Computed values

As measured, unstrained AgTi (P4/mmm) has a volume of 17.17 Å³/atom (diffraction). DFT (PBEsol) gives γ-CuTi-type AgTi (uniaxial strain ε = +2.25% along [001]) an average volume per atom of 16.7 Å^3/atom.

PET-OMAD-S (machine-learned potential) gives LiSbSe2 (Cm, #8) an average volume per atom of 23.0 Å^3/atom.

PBE+U gives ilmenite NiMnO3 an average volume per atom of 9.8 Å^3/atom.

DFT (LDA) predicts that GeSSe (P-3m1) (+1.5% biaxial strain in the (0001) plane) has an average volume per atom of 20.5 Å^3/atom.

MACE-MPA-0 (machine-learned potential) predicts that InAlO3 (R3c, #161) (uniaxial strain ε = -4.5% along [11-20]) has an average volume per atom of 10.4 Å^3/atom.

DFT (PBE) gives TiZrSn2O6 (Pmm2, #25) an average volume per atom of 14.5 Å^3/atom.

DFT (PBE) predicts that TiSi2TaC4 (P3m1, #156) (-1.6% (11-20) biaxial strain) has an average volume per atom of 11.9 Å^3/atom.

SevenNet-l3i5 (machine-learned potential) gives Ba4Co2P3Cl3 (C2/m) an average volume per atom of 28.7 Å^3/atom.

Measurements on unstrained LaScO3 (Pnma) find a volume of 13.31 Å³/atom (diffraction). DFT (PBEsol) predicts that LaScO3 (P63/mmc) (+3% uniaxial strain along [0001]) has an average volume per atom of 14.9 Å^3/atom.

DFT (r2SCAN) predicts that WZrHfC (P-6m2, #187) has an average volume per atom of 16.4 Å^3/atom.

PET-OMat-S (machine-learned potential) predicts that AlGa2In2P5 (R3m, #160) (-3.6% (0001) biaxial strain) has an average volume per atom of 21.8 Å^3/atom.

DFT (PBEsol) predicts that Zn2SSe (P3m1, #156) (+1.5% (0001) biaxial strain) has an average volume per atom of 21.2 Å^3/atom.